Compound & Symmetry & System & observed & Theory & Result \\
\hline
Zr₂Hf₃CN₄ & R3m & neutral Hf vacancy (site 3 of 3), 30-site supercell & - & DFT-r2SCAN & density of electronic states g(E) within roughly 0.4 eV on either side of the Fermi level 0.209 states/eV per atom \\
GdCuGa₃ intermetallic & I4mm & (100) surface, thickness t = 8.2 Å & - & mBEEF & electron work function 4.3 eV \\
Au₂AgInSb (gold silver indium antimonide) & P3m1 & - & - & r2SCAN+SOC & theoretical energy band gap 0.0 eV \\
Ir₇Rh₃ intermetallic & C2/m & (010) surface, thickness t = 5.7 Å & - & r2SCAN+SOC & electron work function 5.3 eV \\
lead hafnate (PbHfO₃) & R3̄c & - & PbHfO3 (Pbam): volume 14.10 Å³/atom (100 K, diffraction) & MACE-MPA-0 (machine-learned potential) & average volume per atom 14 A^3/atom \\
Al₅NP₃As & Imm2 & (010) surface, thickness t = 3.8 Å & - & DFT-r2SCAN & ionisation energy 5.6 eV \\
Pb₅Sn₃S₂Se₄Te₂ & I4/mmm & - & - & DFT-r2SCAN & average volume per atom 30 A^3/atom \\
ordered Hg₀.₅Zn₀.₅Se₀.₅Te₀.₅ & P3m1 & - & - & SevenNet-0 (machine-learned potential) & lowest optical phonon frequency at Γ (imaginary shown as negative) 19.90 cm-1 \\